Computed values

crystal	space group	system	lab value	method	calculated smallest direct gap [eV]
rock-salt SrSe	Fm-3m	-	smallest direct gap 4.47 eV (NaCl type, single crystal, 2 K, direct gap at X point)	GW (G0W0 from PBEsol)	4.209
rhombohedral AlBi3O6	R3, No. 146	-	-	PBE0@PBE	4.288
trigonal Cd3MgS2Te2	P3m1, No. 156	in the unit cell of MgZn3S2Te2	-	PBE0	1.950
wurtzite MgO	P6_3mc, No. 186	-2.4% strain along the [1-100] axis, no transverse cell relaxation	unstrained MgO (NaCl type, Fm-3m): band gap 8.0 eV	PBEsol	3.542
trigonal Al2Ga3InN6	P3m1, No. 156	-1.2% (0001) biaxial strain	-	HSE06@PBE	1.923
rhombohedral BiGaIn2Se6	R3, No. 146	+3.6% [11-20]/[0001] shear strain	-	PBE	0.962
2H-AsIn	-	-	AsIn (wurtzite, P63mc): band gap 0.44 eV (nanostructure, 300 K, polarized photocurrent spectroscopy)	HSE06	0.279
tetragonal ordered NaCl0.75Br0.25	I4/mmm, No. 139	+0.75% (100) biaxial strain	-	PBEsol+D3(BJ)	4.479
tetragonal BiCsNb2O7	P4/mmm, No. 123	-	-	PBE	2.042
NaGaSSe	R3m	-	-	r2SCAN+D3(BJ)	1.335
CsPb2Cl5	I4/mcm	-	-	HSE06@PBE	4.963
rutile O2Sn	-	-1.6% (001) biaxial strain	unstrained O2Sn (P42/mnm): band gap 3.6 eV (bulk)	HSE06@PBE	3.034
Ba6GeN2Te	P-6m2	-	-	PBE	0.425
SrGaGeH	P3m1	+2% biaxial strain in the (10-10) plane	-	HSE06@PBE	0.696
Si2CGe	I-42d	+1.5% biaxial strain in the (100) plane	-	PBE0@PBE	1.677
hexagonal ordered GaTe0.5Se0.5	P-6m2, No. 187	at p = 3 GPa	GaTe0.5Se0.5 (alloy, monoclinic, C2/m): band gap 1.8 eV (nanostructure, photoluminescence)	HSE06@PBE	0.801